Simulation summary

formula  space group  case  functional  remark  result  measured
Pb3SnTe4  #123  -  HSEsol  without spin-orbit coupling  computed bandgap energy 0.54 eV  -
K2SrZn2O4  #12  -  the study of doping limits (r²SCAN, against HSE06's band edges)  -  n-type doping limit below the conduction band minimum 0.01 eV; p-type Fermi-level pinning energy above the valence-band maximum 1.01 eV  -
Sm2Sn2O7  Fd-3m  start: r²SCAN  G0W0@r²SCAN  4f levels left out  minimum direct gap from r²SCAN-based G₀W₀ 5.07 eV; energy difference between the lowest direct and fundamental quasiparticle gaps (G₀W₀, r²SCAN starting point) 0.00 eV  -
MgPd5Hg2  #139  -  r²SCAN  -  formation energy -0.35 eV atom⁻¹  -
La3O3Se  C2/m  -  r²SCAN  -  modulus of rigidity (G) 27 GPa; elastic modulus (E) 70 GPa  -
Er2MnIr3  #194  -  r²SCAN  -  incompressibility 176 GPa  -
strontium tungstate  #14  -  DD-RSH-CAM with spin-orbit coupling  -  computed bandgap energy 7.06 eV  -
LaMn2Ge2  #139  -  r²SCAN  -  maximum local magnetic moment 3.72 Bohr magnetons; Js 0.00 T; modulus of the electron spin polarization P(EF) 0.00 %; energy gain of the FM state over the most stable alternative spin configuration -113 meV per magnetic atom  ordered moment = 3 μB (for Mn, 2 K, neutron diffraction), net moment = 0.624 μB/atom (roughly, the net moment of a noncollinear order, at 10 K, by SQUID magnetometry, on a single crystal)
Fe2Ga2S5  #164  -  r²SCAN+rVV10  -  E_exf per unit area 17.0 meV/Å²; exfoliation energy excluding the vdW contribution 2.63 meV/Å²  -
Cd3BeSe4  P-43m  Li on Cd's site  the study of a defect in HSE06 (with r²SCAN+rVV10's lattice and size correction)  -  depth of the defect donor level from the conduction band edge (HSE06 hybrid functional) 1.76 eV; acceptor transition level of the defect above the valence band maximum (HSE06) 0.37 eV; deepest defect level from the nearest band edge (HSE06) 0.37 eV  -
Ca5In3  I4/mcm  -  r²SCAN  -  volume per atom 32.9 Å³ per atom  -
CaIr2P2  #154  -  r²SCAN  -  volume per atom 17.8 Å³ per atom  volume = 17.74 Å³/atom (diffraction)
α-mercury sulfide  -  Cu substitutional on Hg (Cu_Hg)  r²SCAN+rVV10, against HSE06's band edges  -  depth of the donor charge transition level from the CBM 1.88 eV; acceptor level above the VBM 1.10 eV; depth of the deepest CTL from the closest band edge 1.10 eV; photon energy ħω_max at the maximum of the defect emission band 0.79 eV; defect capture barrier Eb (classical) 0.50 eV  -
NaHoHf2O6  #44  (100) facet  r²SCAN+rVV10  a learned potential puts a cut that couldn't be used 0.17 J/m² lower; the crystal distorts in a learned potential; 4f levels left out  EA (semi-local DFT) 1.89 eV; ionization potential (semilocal DFT) 6.85 eV  -
barium metaniobate  #51  (100) facet  r²SCAN  about 1.2 eV more on a face of like energy; the crystal distorts in a learned potential  EA (semi-local DFT) 3.31 eV; ionization potential (semilocal DFT) 5.69 eV  -
MgPt7  #225  -  r²SCAN  -  incompressibility 241 GPa  -